First-principles data

With DFT-PBE, we obtain for TaSi2 [P3112] a lattice parameter a of 4.808 Å and a cell parameter along the c axis of 6.595 Å.
Calculations on a two-dimensional crystal of rhombohedral GeSe [R3m] (2 layers thick) with optB88-vdW (remark: doubtful) yield an E_vac − E_VBM of 5.64 eV. Measurements on GeSe (orthorhombic (GeS-type, Pnma)) find an ionisation energy of 5.47 eV (photoemission).
Calculations on the (0001) surface of ilmenite NiTiO3 [R-3] (13.8 Å film) with PBEsol+U yield a computed band gap of 1.26 eV.
Calculations on the (001) face of ordered Hf0.5Ti0.5Si2 [P2/c] (film thickness 12.2 Å) with DFT-PBE yield a surface energy γ of 1.76 J/m^2.